Within HSE06 hybrid DFT, SbPS$_{4}$ (C222$_{1}$, #20) is found to have a volume of 27 Å³/atom. As measured, SbPS4 (P-1) has a volume of 25.58 Å³/atom (293 K, diffraction). Within vdW-DF-cx, Ba$_{2}$C$_{2}$Cl (C2/c, #15) is found to have a volume of 25 Å³/atom. SrLaGa$_{2}$ (P2$_{1}$/m, #11) was studied in MACE-MPA-0 (machine-learned potential), where its volume equals 30 Å³/atom. InBi (P4/nmm, #129) was studied in SevenNet-l3i5 (machine-learned potential), where its volume equals 31 Å³/atom. Experiment gives InBi (P4/nmm) a volume of 29.88 Å³/atom (diffraction). Within r2SCAN meta-GGA, Ta4CoSi (P4/mcc) is found to have a volume of 16 Å³/atom. Rh$_{2}$AgAu$_{3}$Zn$_{6}$ (I4mm, #107) was studied in HSE03, where its volume equals 15 Å³/atom. La2Rh2In (Cmce) was studied in DFT (PBEsol), where its volume equals 23 Å³/atom. Mg$_{2}$NiCu (Fm$\bar{3}$m, #225) was studied in EAM (force field), where its volume equals 17 Å³/atom.